Simulation summary

NbSi4C5 (space group #44) | DFT (r2SCAN) | calculated band gap Eg 0.00 eV
CsRbPb2I6 (space group #123), pressurized to 4.5 GPa | hybrid DFT (HSE06) | calculated band gap Eg 1.18 eV
Ti2SiGe (space group #47), +1.6% [100] uniaxial strain | DFT (r2SCAN) | calculated band gap Eg 0.00 eV
NiAgCu2 (space group #160), +2% [0001] uniaxial strain | DFT-PBE | calculated band gap Eg 0.00 eV
GeSi3O8 (space group #115), pressurized to 6 GPa | HSE06@PBE | calculated band gap Eg 6.86 eV
CsK (space group Pm-3m), -1% biaxial strain in the (001) plane | DFT-PBEsol | calculated band gap Eg 0.00 eV
HfGeSi2O8 (space group #119) | HSE06@PBE | calculated band gap Eg 2.86 eV
ZrTaC2 (space group #166), shear strain of +1.5% between the [1-100] and [0001] directions | revTPSS | calculated band gap Eg 0.00 eV
BaSrZr2O6 (space group #123), under biaxial strain of -2% in the (001) plane | HSE06@PBE | calculated band gap Eg 5.10 eV
Al7PAs6 (space group R3m), on the lattice of Ga7PAs6 | PBE0+D3(BJ) | calculated band gap Eg 2.78 eV
Al5InTe3Se3, sheet, +1% biaxial strain in its plane | HSE06@PBE | calculated band gap Eg 2.27 eV
orthorhombic tridymite (SiO2) (space group #20), uniaxial ε_[001] = +2%, ε⊥ = 0 | HSE06@PBE | calculated band gap Eg 7.24 eV; vs expt.: unstrained SiO2 (phase not stated): band gap 9.0 eV (300 K)
MgGeN2 (space group #156) | HSE06+D3(BJ) | calculated band gap Eg 1.45 eV; vs expt.: MgGeN2 (Pna21): band gap 4.28 eV (film, optical transmittance)
Mn2HgCd (space group #225), +1.2% [111] uniaxial strain | DFT (LDA) | calculated band gap Eg 0.00 eV
Mg3ZnO4 (space group #221), shear strain of +1.5% between the [001] and [110] directions | DFT-PBE | calculated band gap Eg 1.99 eV
YGa2 (space group P6/mmm) | DFT-PBEsol | calculated band gap Eg 0.00 eV; vs expt.: band gap 0 eV (C32, a metal, no gap)
clausthalite (PbSe), under biaxial strain of +1% in the (111) plane | GW (G0W0@PBE) | calculated band gap Eg 0.50 eV; vs expt.: unstrained PbSe (Fm-3m): band gap 0.28 eV (direct)
SrYCoO4 (space group #107) | DFT-PBEsol | calculated band gap Eg 0.00 eV
aragonite-type PbCO3, under biaxial strain of -1% in the (001) plane | HSE06@PBE | calculated band gap Eg 4.80 eV; vs expt.: unstrained PbCO3 (Pnma): band gap 4.4 eV
Ni2ZnHgSb4 (space group P-3m1) | DFT-PBEsol | calculated band gap Eg 0.00 eV
PbCdSeTe (space group R3m), at 6 GPa | WC | calculated band gap Eg 0.00 eV
Ga4Se3S (space group #187) | HSE06@PBE | calculated band gap Eg 1.50 eV
HfTiNb2N4 (space group #10) | LAK | calculated band gap Eg 0.00 eV
1T-SnSe2 (space group #164), +3% [1-100] uniaxial strain | HSE06@PBE | calculated band gap Eg 0.72 eV; vs expt.: unstrained SnSe2 (1T layered hexagonal (trigonal), P-3m1): band gap 1.0 eV (optical absorption)